[PW91] hexagonal AlNb2 (space group P6_3/mmc): cell volume per atom = 17 Å^3/atom
[DFT (PBEsol)] monoclinic Sc2Al3B3N8 (space group Pm), under 4 GPa: cell volume per atom = 9 Å^3/atom
[r2SCAN meta-GGA] orthorhombic HfZr2TiO8 (space group C222), -1% axial strain in the [100] direction: cell volume per atom = 13 Å^3/atom
[PET-OMat-S (machine-learned potential)] AlB2Sb3 (space group Cmc21), at 16 GPa: cell volume per atom = 19 Å^3/atom
[SevenNet-l3i5 (machine-learned potential)] tetragonal Cu7MnAs4 (space group P-42m), under 1 GPa: cell volume per atom = 16 Å^3/atom
[SevenNet-0 (machine-learned potential)] monoclinic HfO2 (space group P2_1/c): cell volume per atom = 12 Å^3/atom [observed: volume = 11.53 Å³/atom (diffraction)]
[SevenNet-0 (machine-learned potential)] tetragonal PbTiO3: cell volume per atom = 14 Å^3/atom [observed: volume = 12.66 Å³/atom (90 K, diffraction)]
[PET-OMat-S (machine-learned potential)] A7 Sb: cell volume per atom = 32 Å^3/atom [observed: volume = 30.14 Å³/atom (diffraction)]
[vdW-DF-cx] wurtzite InP: cell volume per atom = 26 Å^3/atom [observed: InP (F-43m): volume = 25.41 Å³/atom (diffraction)]
[DFT-LDA] rhombohedral AuAlBr4 (space group R-3m): cell volume per atom = 24 Å^3/atom
[RPBE] cubic Co (space group Fm-3m): cell volume per atom = 11 Å^3/atom [observed: volume = 11.17 Å³/atom (diffraction)]
[DFT-LDA] tetragonal LaIrSi3 (space group I4mm): cell volume per atom = 18 Å^3/atom [observed: volume = 18.04 Å³/atom (diffraction)]
[MACE-MPA-0 (machine-learned potential)] monoclinic Pb3ZrTi2O9 (space group Pm): cell volume per atom = 15 Å^3/atom
[PBE+U] orthorhombic Li4NiF7 (space group Pmn2_1): cell volume per atom = 12 Å^3/atom
[revPBE+D3(BJ)] hexagonal Au3Cd (space group P6_3/mmc): cell volume per atom = 17 Å^3/atom [observed: Au3Cd (P4/mmm): volume = 17.46 Å³/atom (diffraction)]
[DFT (PBEsol)] tetragonal Ti2ZrCN2 (space group I4/mmm), -1.5% biaxial strain parallel to (110): cell volume per atom = 10 Å^3/atom
[DFT (PBE)] orthorhombic PtNiSi2 (space group Pmn2_1): cell volume per atom = 14 Å^3/atom
[MACE-MPA-0 (machine-learned potential)] orthorhombic CaCoSO (space group Cmcm): cell volume per atom = 16 Å^3/atom
[r2SCAN+rVV10] TiW2 (space group Cmmm), +1.5% biaxial strain in the (001) plane: cell volume per atom = 16 Å^3/atom
[DFT (PBEsol)] delafossite AgAlO2 (space group R-3m): cell volume per atom = 11 Å^3/atom [observed: AgAlO2 (P63/mmc): volume = 11.09 Å³/atom (diffraction)]
[DFT-LDA] In4AlP5 (space group R3m), -2% biaxial strain in the (0001) plane: cell volume per atom = 23 Å^3/atom
[SevenNet-0 (machine-learned potential)] monoclinic ZnCd2WN4 (space group Pc), -1.5% biaxial strain parallel to (001): cell volume per atom = 15 Å^3/atom
[DFT (PBEsol)] monoclinic AgCu2Al3 (space group P2/m): cell volume per atom = 14 Å^3/atom
[r2SCAN meta-GGA] hexagonal YCo4B (space group P6/mmm) (remark: doubtful): cell volume per atom = 12 Å^3/atom [observed: volume = 12.54 Å³/atom (diffraction)]